First-principles data

Q: What does r²SCAN+rVV10 give for NiSnSb2S6 in R3, no. 146?
A: The ΔH_f is -0.3 eV per atom.

Q: What does r2SCAN give for copper gallium oxide (Cu3GaO3) in C2/m, no. 12 (remark: the magnetic order is undecided)?
A: The max. atomic moment is 0.61 μB, the magnetization is 0.06 T, the magnitude of the spin polarisation of the Fermi-level density of states is 34 % and the lowest energy among non-FM spin configurations, referenced to FM is 0.0 meV per magnetic atom.

Q: What does r2SCAN give for barium zirconium tin oxide (BaZrSnO5) in Cm, no. 8?
A: The volumetric mass density is 5.93 g/cm^3, the E_compound − E_competing phases is 120 meV/atom and the cohesion energy is 5.99 eV per atom.

Task: estimate the r2SCAN result for copper oxide (Cu7O3) in Pmmm, no. 47.
Answer: ΔH_f -0.4 eV per atom

Q: What does r2SCAN give for intermetallic CaAg3 in Cmcm, no. 63?
A: The volumetric mass density is 7.01 g/cm^3, the cohesion energy is 2.88 eV per atom and the D(E_F) is 0.333 per eV per atom.

Task: estimate the r²SCAN+rVV10 result for titanium nickel arsenide (TiNi2As2) in P-3m1, no. 164.
Answer: ΔH_f -0.6 eV per atom

Task: estimate the r²SCAN+U result for Cs3FeI4BrF in Pc, no. 7.
Answer: atomic volume 43 Å3/atom

Task: estimate the r²SCAN+U result for CuCoInO4 in R3m.
Answer: atomic volume 11 Å3/atom

When CuB2O4 (tetragonal, I-42d) is measured, the density is 3.859 g/cm³.
Q: What does r²SCAN+U give for CuB2O4 in P4_2/mnm, no. 136?
A: The volumetric mass density is 4.34 g/cm^3 and the E_compound − E_competing phases is 149 meV/atom.

Task: estimate the r2SCAN result for intermetallic Mn2IrPd5 in P4/mmm, no. 123.
Answer: max. atomic moment 4.16 μB, magnetization 0.00 T, magnitude of the spin polarisation of the Fermi-level density of states 0.00 % and lowest energy among non-FM spin configurations, referenced to FM -16 meV per magnetic atom

Task: estimate the r2SCAN result for vanadium rhenium osmium germanide (VReOsGe) in F-43m, no. 216.
Answer: atomic volume 14 Å3/atom

Task: estimate the r2SCAN result for rock-salt PaP.
Answer: K_0 137 GPa

Q: What does r2SCAN give for LiPbNdIrO6 in Pc, no. 7 (remark: 4f moments left out)?
A: The magnetization M is 0.0 μB/atom.

Q: What does r2SCAN give for In2RuO5 in Pnma?
A: The ΔH_f is -1.4 eV per atom.

Q: What does r2SCAN give for In2MoO6 in C2/c?
A: The volumetric mass density is 6.46 g/cm^3, the E_compound − E_competing phases is 49 meV/atom and the cohesion energy is 4.98 eV per atom.

Task: estimate the r2SCAN result for scandium oxide (Sc3O5) in P1, no. 1 (remark: the magnetic order is undecided).
Answer: max. atomic moment 0.42 μB, magnetization 0.02 T and lowest energy among non-FM spin configurations, referenced to FM 0.0 meV per magnetic atom

Q: What does r²SCAN+rVV10 give for niobium chromium phosphide (NbCrP3) in P4/nmm, no. 129?
A: The max. atomic moment is 2.64 μB, the magnetization is 0.00 T, the magnitude of the spin polarisation of the Fermi-level density of states is 0.00 % and the lowest energy among non-FM spin configurations, referenced to FM is -51 meV per magnetic atom.

Task: estimate the a test of r²SCAN+U's magnetic order (no splitting calculated) result for titanium oxide (Ti2O3) in I4_1/amd, no. 141 (remark: not an altermagnet).
Answer: mean altermagnetic spin-splitting energy calculated with the HSE06 hybrid functional 0.000 eV

Task: estimate the r²SCAN+rVV10 result for Y2ZrGeSe6 in Cm, no. 8.
Answer: ΔH_f -1.6 eV per atom

Q: What does r2SCAN give for the (001) surface of Ca2TiVN4 in P4mm?
A: The surface energy is 1.0 J m⁻².

Task: estimate the HSE06 result for Mg2ZnO3 in P-3m1.
Answer: theoretical energy gap 5.0 eV

Q: What does r2SCAN give for La2ScNiPt2C4 in Pm?
A: The atomic volume is 16 Å3/atom.

Task: estimate the r2SCAN result for TmB18C3(021) surface in Imm2, no. 44 (remark: may be polar).
Answer: surface energy 3.1 J m⁻²

Q: What does r2SCAN give for iron hydride (Fe6H) in C2/m, no. 12?
A: The ΔH_f is 0.0 eV per atom.

Q: What does r2SCAN give for thallium gold selenide (TlAuSe) in Cmcm, no. 63?
A: The atomic volume is 30 Å3/atom.

Experimentally, Ge2SeS (alloy, Pnma) has a smallest direct gap of 1.38 eV (polarised absorption and photoreflectance) and a band gap of 1.28 eV (optical absorption).
Q: What does HSE06 give for Ge2SeS in Pmc2_1, no. 26?
A: The theoretical E_g^dir is 1.70 eV and the theoretical band gap with SOC is 1.37 eV.

Q: What does r²SCAN+U give for iron vanadium oxide (Fe2VO5) in C2/c, no. 15?
A: The ΔH_f is -1.9 eV per atom.

Q: What does HSE06 give for calcium silver tantalum oxide (Ca2AgTaO6) in P2_1/m, no. 11?
A: The theoretical E_g^dir is 1.87 eV.

Q: What does r²SCAN+rVV10 give for SnSiO4 in P2_1, no. 4?
A: The atomic volume is 12 Å3/atom.

Q: What does r2SCAN give for vanadium manganese oxide (V3MnO) in Pm-3m, no. 221 (spin polarisation off)?
A: The atomic volume is 11 Å3/atom.

Task: estimate the r2SCAN result for strontium rhodium oxide (SrRh2O4) in I4_1/amd, no. 141 (spin polarisation off).
Answer: theoretical E_g^dir 1.58 eV

Q: What does r2SCAN give for V2C18SbTe3 in P-3m1, no. 164?
A: The ΔH_f is -0.1 eV per atom.